DFT results

(11-20)-oriented PtCuAl4 surface (R-3m, #166), 8.2 Å slab | r2SCAN meta-GGA | work function 4.52 eV
(001)-oriented rutile vanadium dioxide surface, 4.2 Å slab | DFT-LDA | magnetic moment 0.11 μB per atom
Mg3Al2N4 (C2/c, #15), neutral Al-on-Mg antisite defect (6-fold site), supercell size: 36 atoms | DFT (PBE) | mean outward shift of the defect site's first shell of neighbours -0.044 Å | largest shift of a host atom 0.172 Å
1T-SnSe2 (P-3m1), sheet, 4 layers | HSE06@PBE | calculated band gap 1.15 eV; vs observed: bulk SnSe2 (P-3m1): band gap 1.02 eV
Sb2STe2, neutral Sb vacancy (6-fold site) in a sheet, supercell size: 35 atoms | DFT (PBEsol) (remark: doubtful: the moment doesn't fit the electron count, so bands are partly filled on this k-mesh) | net spin moment of the cell 0.560 μB | largest spin moment on one atom 0.068 μB
(001)-oriented rutile titanium dioxide surface (P42/mnm, #136), 7.4 Å slab | DFT (PBEsol) | ionization energy 5.70 eV; vs observed: ionisation energy 7.36 eV (single crystal, (001) face, photoelectron spectroscopy)
NiPdGe2 (Pmn21), (100) surface, 7.0 Å film | optB86b-vdW | work function 4.68 eV
(110)-oriented CsCl-type BeCo surface, 7.3 Å slab | DFT (PBEsol) | mean distance to the nearest neighbour 2.208 Å | distance between the film's outermost nuclei 5.524 Å | shortest distance between two atoms 2.201 Å
In3AlGa2P6 (P31m, #157) | DFT-LDA | calculated widest gap near the Fermi level 0.760 eV | calculated gap between filled and empty levels 0.760 eV
monoclinic InGaO3, Zn atom occupying a Ga lattice site, with 25% zinc | DFT (PBEsol) | net spin moment of the cell 1 μB | largest spin moment on one atom 0.192 μB
(10-10)-oriented hcp technetium surface, 7.1 Å slab | DFT (PBE) (remark: doubtful: it includes the strain energy of another functional's geometry) | surface energy 2.54 J/m²
(010)-oriented Pd3P surface (Pnma, #62), 3.7 Å slab | DFT (PBEsol) | mean distance to the nearest neighbour 2.287 Å | distance between the film's outermost nuclei 2.670 Å | shortest distance between two atoms 2.264 Å